PET-OMat-S (machine-learned potential) run on Cd3In2GaP3Se3 (space group Cm), +1.6% biaxial strain in the (010) plane finished: volume per atom = 27 Å^3/atom
DFT-PBEsol run on PtRhFeV (space group Pmmm), +0.5% strain applied along the [001] axis (remark: doubtful) finished: volume per atom = 13 Å^3/atom
BLYP+D3(BJ) run on CuHg2GaSe4 (space group I-42m) finished: volume per atom = 26 Å^3/atom
PET-OMat-S (machine-learned potential) run on Ga2S3 (space group I41md) finished: volume per atom = 25 Å^3/atom [expt.: Ga2S3 (Cc): volume = 21.34 Å³/atom (294 K, diffraction)]
PET-OMat-S (machine-learned potential) run on pyrite-type CoPS finished: volume per atom = 13 Å^3/atom
optB86b-vdW run on Cu2SiSe3 (space group Imm2), under 2 GPa pressure finished: volume per atom = 20 Å^3/atom
rMS-RPBEl run on LaHfAs2 (space group R-3m) finished: volume per atom = 24 Å^3/atom
PET-OMAD-S+D3(BJ) (machine-learned potential) run on CdYCsCl6 (space group P312) finished: volume per atom = 32 Å^3/atom